The (110) face of tetragonal SnMgSb<sub>2</sub> (No. 122) (6.9 Å thick film) was studied in HSE06, where its calculated smallest valence-to-conduction band gap at the same k-point equals 0.772 eV. Within r²SCAN+D3(BJ), Sb<sub>Si</sub> (site 2 of 2) in tetragonal ordered Mg<sub>0.5</sub>Hg<sub>0.5</sub>SiAs<sub>2</sub> (No. 82) (1 in every 16 substituted) (remark: doubtful: the k-mesh, or the interpolation on it, may be too coarse) is found to have a substitution energy E<sub>sub</sub> of 1.57 eV. Within r2SCAN, tetragonal ZnPd<sub>5</sub> (No. 123) is found to have a D(E) averaged from about 0.4 eV below to about 0.4 eV above E<sub>F</sub> of 1.147 states/eV per atom. The (100) face of orthorhombic Rb<sub>2</sub>GeClBr<sub>3</sub> (No. 71) (10.3 Å thick film) was studied in HSE06, where its surface formation energy equals 0.09 J m⁻². Mg3CrN4 (C2/m) was studied in HSE06, where its calculated bandgap energy equals 2.28 eV. Within HSE06, the (110) face of orthorhombic ZnCd<sub>2</sub>Se<sub>3</sub> (No. 36) (4.1 Å thick film) is found to have a calculated bandgap energy of 3.22 eV. Measurements on bulk ZnCd2Se3 (alloy, P63mc) find a band gap of 1.99 eV (295 K, photoluminescence). The (100) face of tetragonal Cu<sub>3</sub>Ir (No. 129) (5.4 Å thick film) was studied in r2SCAN, where its work function Φ equals 4.71 eV. Neutral He<sub>i</sub> in orthorhombic Pt<sub>5</sub>Mg<sub>2</sub>Sb (No. 55) (32-atom simulation cell, with respect to the elemental phases) was studied in r2SCAN, where its defect formation enthalpy ΔH<sub>f</sub> equals 3.26 eV. Within HSE12s, Si<sub>As</sub> (12-fold site) in tetragonal Mg<sub>5</sub>Ca<sub>2</sub>As<sub>3</sub>N<sub>2</sub> (No. 139) (1 in every 12 substituted) is found to have a D(E) averaged from about 0.4 eV below to about 0.4 eV above E<sub>F</sub> of 0.320 states/eV per atom. The (100) face of tetragonal Zn<sub>3</sub>BeTe<sub>4</sub> (No. 121) (11.9 Å thick film) was studied in HSE06, where its EA equals 4.20 eV. tetragonal MnPrGe (No. 129) was studied in PBEsol, where its magnetization M equals 1.38 μB/atom. tetragonal W<sub>4</sub>TaGe<sub>2</sub>Si<sub>8</sub> (No. 139) was studied in r²SCAN+rVV10+SOC, where its D(E) averaged from about 0.4 eV below to about 0.4 eV above E<sub>F</sub> equals 0.170 states/eV per atom. Within r²SCAN+D3(BJ), the (100) face of monoclinic K<sub>2</sub>CN<sub>2</sub> (No. 12) (10.9 Å thick film) is found to have a surface formation energy of 0.65 J m⁻². Within PBEsol+SOC, MoCuO<sub>4</sub>-III (remark: not the ground state) is found to have a calculated bandgap energy of 0.00 eV. Within HISS, orthorhombic AuURbTe<sub>3</sub> (No. 63) is found to have a maximum local spin moment of 2.026 Bohr magnetons. Within r2SCAN, the (110) face of orthorhombic AgScBaS<sub>2</sub>Se (No. 63) (7.7 Å thick film) is found to have a surface formation energy of 0.45 J m⁻². The (10-10) surface of Ca6PdBi2 (P-62m) (21.7 Å film) was studied in BEEF-vdW, where its D(E) averaged from about 0.2 eV below to about 0.2 eV above E<sub>F</sub> equals 0.638 states/eV per atom. Within MEAM (force field), tetragonal Ni<sub>2</sub>CoMn (No. 139) is found to have a polycrystalline shear modulus in the Voigt-Reuss-Hill approximation of 74.04 GPa, an isotropic Young's modulus in the Voigt–Reuss–Hill (VRH) scheme of 195.8 GPa, a second-order elastic constant C<sub>11</sub> of 245.9 GPa, a second-order elastic constant C<sub>12</sub> of 144.3 GPa, a second-order elastic constant C<sub>13</sub> of 152.7 GPa and a second-order elastic constant C<sub>33</sub> of 262.4 GPa. orthorhombic Mo<sub>2</sub>P<sub>3</sub> (No. 38) was studied in LDA, where its calculated bandgap energy equals 0.00 eV. C<sub>Si</sub> (7-fold site) in triclinic Al<sub>2</sub>Fe<sub>3</sub>Si<sub>3</sub> (No. 2) (x_C = 16.7%) was studied in r²SCAN+rVV10, where its calculated largest E<sub>g</sub> near the Fermi energy equals 0.553 eV and its calculated HOMO-LUMO gap equals 0.553 eV. In the lab, undoped Al2Fe3Si3 (P-1) shows a band gap of 0.18 eV (polycrystal, Arrhenius plot of resistivity). tetragonal Al<sub>2</sub>GaP<sub>2</sub>Sb (No. 119) was studied in WC, where its electron effective mass equals 0.35 mₑ. Within r²SCAN+D3(BJ), Cu2TeBr6 (R-3) is found to have a volume of 28.0 Å³/atom. Within SCAN+rVV10, the (001) surface of ZnAs2 (P43212) (9.7 Å film) is found to have an EA of 3.64 eV. Within PBEsol+DMFT, the (110) face of triclinic FeN<sub>4</sub> (No. 2) (3.6 Å thick film) is found to have a largest local d moment surviving at long times in the paramagnet of 2.057 Bohr magnetons and a largest instantaneous d-electron local moment of 2.441 Bohr magnetons.